Calculated properties

LDA run on rhombohedral Au₄InBi (space group R3), -1.5% uniaxial strain along [0001] (remark: doubtful) finished: ΔE vs. the undeformed cell = 1.118 meV per atom
PBEsol run on TaWS₄, 2D sheet, +3% biaxial strain in its plane finished: average nearest-neighbor distance ⟨dNN⟩ = 2.434 Å, vertical distance between the top and bottom atoms = 3.057 Å, shortest S–neighbor distance in the first coordination shell = 2.426 Å, longest center-to-vertex distance in the S coordination polyhedron = 2.484 Å
PBE run on Hf4TaC5 (space group R-3m) finished: cell volume per atom = 12 Å³/atom
PBE run on Sb₂OTe₂, 2D sheet, +1.5% biaxial strain in its plane finished: valence band maximum below the vacuum level = 4.7 eV
WC run on wurtzite CdS finished: harmonic mean of the directional hole effective masses = 0.322 m_0; vs lab value: hole mass 0.8 m_e (300 K)
r2SCAN run on zinc-blende InP (space group F4̄3m) finished: Poisson's ratio (Hill) = 0.284, Vickers hardness HV from an empirical formula = 5.221 GPa, longitudinal sound velocity vl (polycrystalline) = 4.937 km s⁻¹, transverse elastic wave velocity in the polycrystal = 2.710 km s⁻¹, Debye characteristic temperature from elastic data = 304.7 K; vs lab value: Poisson's ratio 0.369 (zincblende, 300 K, stress and strain within {111} plane; derived from measured elastic constants, ultrasonic wave velocity), Knoop hardness 535 kgf/mm², or 5.25 GPa (cubic, 298 K), longitudinal speed of sound 5.13 km/s, transverse speed of sound 3.1 km/s (zincblende, 300 K), Debye temperature 321 K (zincblende, 0 K)
GLLB-SC run on Be2Cd4SeTe5 (space group Pmm2) finished: harmonic mean of the directional hole effective masses = 0.270 m_0
PET-OMat-S (machine-learned potential) run on α-Si₃N₄ finished: cell volume per atom = 11 Å³/atom; vs lab value: volume 10.49 Å³/atom (diffraction)